Calculated properties

Pb₂O₃ (100) surface (P2₁/c, no. 14) / r2SCAN meta-GGA / ionisation energy 5.66 eV
VMn₂Ge (331) surface (Fm3̄m, no. 225) / r2SCAN meta-GGA / work function 3.93 eV
CoNb₂B₂ (Immm, no. 71) / r2SCAN meta-GGA / shear elastic modulus 181 GPa / elastic modulus (E) 441 GPa
CsClO4 (Pnma) / HSE06 hybrid DFT / theoretical minimum vertical gap between the valence and conduction bands 7.77 eV
CdAs2 (I4122) / r2SCAN+rVV10 / shear elastic modulus 22 GPa / elastic modulus (E) 57 GPa
SiSeS (P2₁/c, no. 14) / G0W0 with spin-orbit coupling / theoretical energy gap 4.19 eV
NaCsSe (P4/nmm, no. 129) / r2SCAN+rVV10 / mass density 3.96 g cm⁻³ / energy relative to the most stable decomposition products -53 meV per atom / E_coh 2.88 eV atom⁻¹
MoRu2 (C2/m) / r2SCAN meta-GGA / resistivity–mean free path product 8.1 10⁻¹⁶ Ω m² / ρλ figure of merit along the optimum axis 6.4 10⁻¹⁶ Ω m² / ρλ along the worst axis 10.3 10⁻¹⁶ Ω m² / net transport spin polarization along the majority-spin direction 0.00 %
Al₃Fe₂Si₃ (P2₁/c, no. 14) / r2SCAN+DMFT at 600 K with a fixed double counting, paramagnetic / PM-state E_gap (DMFT) 0.0 eV / correlation-induced mass enhancement calculated with DMFT 1.15 / coefficient of the T-linear electronic heat capacity per formula unit in DMFT 5.4 mJ/(mol K²) / maximum instantaneous local moment along a single axis (DMFT) 1.56 Bohr magnetons / maximum persistent local moment μ_loc (one Cartesian component, paramagnetic DMFT) 0.08 Bohr magnetons
Rh₂Sc₇Se₂ (Imm2, no. 44) / the RPA on the bulk modulus (on r2SCAN's orbitals) / RPA bulk modulus 91.2 GPa
V₃SrO₇ (Pmmn, no. 59) / r2SCANh / theoretical minimum vertical gap between the valence and conduction bands 3.04 eV / mass density 3.95 g cm⁻³ / energy relative to the most stable decomposition products 0 meV per atom
Fe3Rh (P4/mmm), (212) surface / r2SCAN meta-GGA / specific surface energy 2.63 J/m2
Ti₂Ge (211) surface (I4/mcm, no. 140) / r2SCAN meta-GGA / work function 4.24 eV
AgBaTeF (P4/nmm, no. 129) / HSE06 hybrid DFT / theoretical energy gap 2.44 eV
HfNaSe₂ (P3̄m1, no. 164) / r2SCAN meta-GGA / magnetic moment per atom 0.00 μB/atom
NbTi₅C₃ (C2/m, no. 12) / r2SCAN meta-GGA / bulk modulus 167 GPa
TiCd₂O₄ (P4₃22, no. 95) / r2SCAN meta-GGA / average volume per atom 13.0 Å3/atom
Al₂ZnGeN₄ (I4̄2m, no. 121) / DD-RSH-CAM with spin-orbit coupling / theoretical energy gap 4.87 eV
Mg₅TeS₄ (I4/mmm, no. 139) / r2SCAN meta-GGA / average volume per atom 19.5 Å3/atom
InCdPS (R3m, no. 160) / HSE06 hybrid DFT / theoretical energy gap 1.53 eV
IrLa₂O₆ (P2₁/c, no. 14) / r2SCAN meta-GGA / average volume per atom 14.7 Å3/atom
RhCa (Cmcm, no. 63) / r2SCAN meta-GGA / theoretical energy gap 0.00 eV
galena (PbS) / r2SCAN+rVV10 / bulk modulus 61 GPa [lab value: bulk modulus = 52.9 GPa]
SiTe (001) surface (Cmcm, no. 63) / r2SCAN+rVV10 / specific surface energy 0.13 J/m2